DFT results

* Pt$_{2}$BeZn [Fm$\bar{3}$m, #225]: DFT (PBE) mean atomic volume 13.2 A^3/atom
* BaPtGe$_{3}$ [I4mm, #107]: DFT (PBE) mean atomic volume 22.1 A^3/atom [experiment: volume = 21.31 Å³/atom (293 K, diffraction)]
* monoclinic ordered Mg0.5Cd0.5Cl2 [P2/m]: r²SCAN+rVV10 mean atomic volume 23.5 A^3/atom
* Zn$_{2}$ZrTiN$_{4}$ [Pm, #6]: HSE06+D3 mean atomic volume 11.1 A^3/atom
* C15 LaPt$_{2}$: DFT (PBEsol) mean atomic volume 19.4 A^3/atom [experiment: volume = 19.63 Å³/atom (diffraction)]
* LiGaO$_{2}$ [I4$_{1}$/amd, #141]: DFT (r2SCAN) mean atomic volume 8.6 A^3/atom [experiment: LiGaO2 (Pna21): volume = 10.75 Å³/atom (diffraction)]
* NdPaN$_{2}$Se [Pnnm, #58]: DFT (r2SCAN) mean atomic volume 19.1 A^3/atom
* NiRuAl$_{2}$ [Fm$\bar{3}$m, #225]: DFT (r2SCAN) mean atomic volume 12.5 A^3/atom
* In$_{3}$Zr$_{4}$N$_{3}$ [R$\bar{3}$m, #166]: DFT (r2SCAN) mean atomic volume 16.6 A^3/atom
* Tl$_{3}$AsSe$_{4}$ [R3m, #160]: DFT (r2SCAN) mean atomic volume 29.9 A^3/atom
* NaSb(BO$_{3}$)$_{2}$ [R$\bar{3}$, #148]: DFT (r2SCAN) mean atomic volume 10.7 A^3/atom
* NbPtAu [P4mm, #99]: DFT (r2SCAN) mean atomic volume 16.6 A^3/atom